Simulation summary

crystal  space group  case  lab value  theory  result
Sb3SiTi5  Cmcm, #63  O interstitial (O_i)  -  r2SCAN  binding energy of one added O atom 2.95 eV; volume that one added O atom takes up 11.0 Å³; change of the cell's net moment with one O atom added 0.00 μB
Ca3WO6  P21/c  compare: structure  band gap 3.6 eV (powder, diffuse reflectance)  PBEsol  band gap in PBEsol 3.20 eV